[r2SCAN+rVV10] AgAlTeS [Cc, no. 9]: mean atomic volume = 25 Å3/atom
[r2SCANh] Ga24GeSi5O48 [P2/m, no. 10]: magnetic moment per atom = 0.0 μB/atom
[DFT-r2SCAN] NdIr2Ge2 [P4/nmm, no. 129]: modulus of rigidity (G) = 59 GPa, tensile modulus = 158 GPa
[r2SCAN+rVV10] Ca2Ti2O5Br2 [I4/mmm, no. 139]: mean atomic volume = 17 Å3/atom
[r2SCAN+rVV10] CaMgPb [Pnma, no. 62], (112) surface plane: surface energy per unit area = 0.8 J m-2
[revTPSS] La5Sb3 [P63/mcm]: ΔEf = -1.0 eV atom⁻¹; vs experiment: formation enthalpy -853.7 kJ/mol (300 K, direct-reaction isoperibol calorimetry)
[DFT-r2SCAN] Na2BiO3 [C2/c]: magnetic moment per atom = 0.0 μB/atom
[DFT-r2SCAN] Fe3CoGa [Cm, no. 8], (20-1) surface plane, slab: large: E_ads(H) from r2SCAN = -0.76 eV, E_ads(N) from r2SCAN = -1.01 eV, difference in adsorption energies (H minus N) at the r²SCAN level = 0.248 eV
[RPBE] CsZnTl4 [Immm, no. 71], (010) surface plane: surface energy per unit area = 0.1 J m-2
[DFT-r2SCAN] SrAl2Si2 [P-3m1, no. 164], (10-11) surface plane: electron work function = 3.5 eV
[DFT-r2SCAN] CaInIO6 [P-31c, no. 163]: mean atomic volume = 14 Å3/atom
[DFT-r2SCAN] B82-Zr2Al, (21-30) surface plane: electron work function = 3.8 eV